r2SCAN predicts that PdInSn (Cmce, No. 64) has an average volume per atom of 21.2 Å^3/atom.
r2SCAN gives MgHf6N3S6 (P-31m, No. 162) an average volume per atom of 16.8 Å^3/atom.
r2SCAN predicts that Au8Ge5P11 (P1) has an average volume per atom of 19.5 Å^3/atom.
r2SCAN+U predicts that Fe4As2O9 (P321, No. 150) has an average volume per atom of 12.9 Å^3/atom.
r2SCAN predicts that RbMgAs (P4/nmm) has an average volume per atom of 28.7 Å^3/atom.
r2SCAN+rVV10 predicts that RbGd2AlTa2O10 (C2/c) has an average volume per atom of 13.1 Å^3/atom.
r2SCAN predicts that La2GeSe (I41/amd) has an average volume per atom of 29.9 Å^3/atom.
r2SCAN predicts that PaO(BO3) (P-1, No. 2) has an average volume per atom of 15.0 Å^3/atom.
r2SCAN gives CsCl-type cobalt aluminide an average volume per atom of 11.4 Å^3/atom.
HSE06 gives Cs2Zn2O3 (C2/m, No. 12) an average volume per atom of 26.8 Å^3/atom.
r2SCAN predicts that NdMgNi4 (F-43m, No. 216) has an average volume per atom of 14.5 Å^3/atom.
r2SCAN gives ZrAs2 (P4/nmm) an average volume per atom of 19.3 Å^3/atom. Measurements on ZrAs2 (Pnma) find a volume of 18.87 Å³/atom (diffraction).